First-principles data

We ran DFT-PBEsol on GaAl3N4 in Pm (+2% biaxial strain in the (010) plane) and found that its electron effective mass is 0.26 m₀.
When a sheet of Al2SeS is calculated with DFT-PBEsol, the electron effective mass is 0.51 m₀.
We ran revPBE on K2SnI6 in P4/mnc and found that its electron effective mass is 0.57 m₀.
When orthorhombic Br3 I3 K2 Sn1 in Fmm2 is calculated with DFT-r2SCAN, the electron effective mass is 0.30 m₀.
When B2NP in Pmm2 (at 1 GPa) is calculated with PBE+D3(BJ) (remark: doubtful: the k-points may have missed a band edge, or a crossing of bands), the electron effective mass is 0.56 m₀.
We ran DFT-PBE on monoclinic Al2 Ga1 N4 Sc1 in Cm (uniaxially strained by -4.5% along [010]) and found that its electron effective mass is 0.29 m₀.
We ran DFT-PBE on Zn3SiO5 in P4/nmm (-0.5% biaxial strain in the (001) plane) and found that its electron effective mass is 0.28 m₀.
When tetragonal Ba1 O6 Sr1 Ti2 in P4/mmm is calculated with GLLB-SC, the electron effective mass is 0.76 m₀.
We ran DFT-PBE on trigonal Al7 Ga1 N8 in P3m1 ((0001) plane strained biaxially by -1.5%) and found that its electron effective mass is 0.32 m₀.
We ran SCAN on monoclinic La1 O7 Sc1 Si2 in C2 and found that its electron effective mass is 1.95 m₀.
When hexagonal diamond Si in P63/mmc (+4.5% biaxial strain in the (0001) plane, other dimensions held) is calculated with SCC-DFTB (tight binding), the electron effective mass is 0.04 m₀. When unstrained Si (Fd-3m) is measured, the electron mass is 0.26 mₑ (a conductivity mass).
When orthorhombic Mg1 O10 Sn4 Zn1 in Amm2 ((001) in-plane biaxial strain of +2%, no out-of-plane cell relaxation) is calculated with DFT-r2SCAN, the electron effective mass is 0.26 m₀.